DFT results

| compound | symmetry | method | frequency of the strongest Raman-active phonon [1/cm] | percent area of the most intense Raman band | absolute Raman scattering efficiency of the strongest line [×10⁻⁹ per cm per sr] | Raman efficiency summed over all modes [×10⁻⁹ per cm per sr] | average electronic dielectric constant | observed |
|---|---|---|---|---|---|---|---|---|
| ZrTiO4 | I41/a | DFT (r2SCAN) | 330 | 23 | 400 | 1800 | 5.51 | - |
| Mg4Te3Se | R3m | r²SCAN+rVV10 and r²SCAN | 282 | 27 | 33 | 120 | 4.83 | - |
| Ba2 O3 Zn1 | C2/c, monoclinic | DFT (r2SCAN) | 257 | 9 | 30 | 330 | 4.02 | - |
| Al1 N1 O1 Sr1 | Pca21, orthorhombic | DFT (r2SCAN) | 623 | 23 | 53 | 230 | 3.86 | - |
| Ba2 Bi1 In1 S5 | Cmc21, orthorhombic | r²SCAN+rVV10 and r²SCAN | 281 | 15 | 730 | 4800 | 6.25 | - |
| Ru3 Sb2 Zr2 | R3m, rhombohedral | DFT (r2SCAN) | 122 | 29 | 10000 | 34000 | 23.66 | - |
| B1 Cl2 K1 O3 Zn2 | R32, rhombohedral | DFT (r2SCAN) | 93 | 55 | 46 | 84 | 2.40 | - |
| Al2SiSe | I-42d | DFT (r2SCAN) | 315 | 60 | 2600 | 4400 | 8.94 | - |
| Ag2 Al2 S3 Te1 | C2, monoclinic | DFT (r2SCAN) | 262 | 40 | 740 | 1900 | 5.89 | - |
| GaAlN2 | P3m1 | DFT (r2SCAN) | 576 | 33 | 47 | 140 | 4.76 | Al0.5Ga0.5N (alloy, P63mc): electronic permittivity = 4.4 (film, in the basal plane, infrared ellipsometry) |
| LiY(BH4)4 | P-42m | r²SCAN+rVV10 and r²SCAN | 2340 | 19 | 140 | 780 | 2.52 | - |
| 24R-SiC | - | DFT (r2SCAN) | 792 | 31 | 45 | 140 | 6.59 | SiC (3C (beta, cubic zinc blende), F-43m): electronic permittivity = 6.49 (visible/NIR optical measurements) |